{"compound": "HfTiGe2Si2 (110) surface", "space_group": "F222", "system": "4.3 Å film", "method": "DFT-LDA", "remark": "doubtful", "work function φ [eV]": 3.76}
{"compound": "TiRuSi", "system": "(001) slab, about 7 Å thick (on the ordered crystal's own axes), with Pt for the outermost Si", "method": "DFT (PBE)", "work function φ [eV]": 4.30}
{"compound": "Hf2S2SeTe", "space_group": "Pm", "system": "free-standing 2D crystal, 1 layer", "method": "DFT-LDA", "remark": "doubtful", "work function φ [eV]": 5.11}
{"compound": "PdS2", "system": "neutral vacancy on the Pd sublattice (VPd) in a sheet, 24-atom cell", "method": "r2SCAN meta-GGA", "work function φ [eV]": 5.63}
{"compound": "graphite (C)", "space_group": "P63/mmc", "system": "sheet, 4 layers", "experiment": "C (graphene, P63/mmc): work function 4.34 eV (monolayer, film)", "method": "r2SCAN+rVV10", "work function φ [eV]": 4.33}
{"compound": "TaNbAsP (010) surface", "space_group": "Imm2", "system": "8.5 Å film", "method": "r2SCAN meta-GGA", "work function φ [eV]": 4.68}
{"compound": "B27 TiSi (100) surface", "system": "13.1 Å film", "method": "DFT-LDA", "work function φ [eV]": 3.23}
{"compound": "Cu2STe", "space_group": "P4mm", "system": "free-standing 2D crystal, 1 layer", "method": "PBE+D3", "remark": "doubtful", "work function φ [eV]": 6.14}
{"compound": "monoclinic AgO (001) surface", "system": "8.1 Å film", "method": "r2SCAN meta-GGA", "work function φ [eV]": 6.07}
{"compound": "HfTiSi2 (010) surface", "space_group": "Pmn2_1", "system": "19.9 Å film", "method": "DFT (PBEsol)", "work function φ [eV]": 2.85}
{"compound": "MoAg (010) surface", "space_group": "P2_1/m", "system": "10.2 Å film", "method": "DFT (PBE)", "work function φ [eV]": 4.50}
{"compound": "HfZrSe2Te2", "space_group": "P2/m", "system": "sheet, 1 layer", "method": "DFT (PBE)", "work function φ [eV]": 4.86}
{"compound": "LaGaSb2 (110) surface", "space_group": "C222_1", "system": "12.8 Å film", "method": "r2SCAN meta-GGA", "work function φ [eV]": 4.44}
{"compound": "IrCuAl4", "space_group": "I422", "system": "(100) surface, 9.1 Å film", "method": "DFT-LDA", "work function φ [eV]": 4.40}
{"compound": "CoPdNi (11-20) surface", "space_group": "P3m1", "system": "3.9 Å film", "method": "RPBE", "work function φ [eV]": 4.15}
{"compound": "CoNi2Si6 (100) surface", "space_group": "Immm", "system": "3.8 Å film", "method": "r2SCAN+rVV10", "work function φ [eV]": 4.71}